Experiment gives Ta2O5 (Amm2) at ambient pressure a band gap of 4.0 eV (powder, diffuse reflectance).
Q: What does GLLB-SC give for Ta2O5 (space group I4/mmm) (at 2 GPa)?
A: The calculated band gap Eg is 3.8 eV.

Task: estimate the optB88-vdW result for tetragonal CaSn₂ZnS₄ (space group P4mm, No. 99) (at p = 2 GPa).
Answer: DOS near EF (about ±0.2 eV) 0.183 states/eV per atom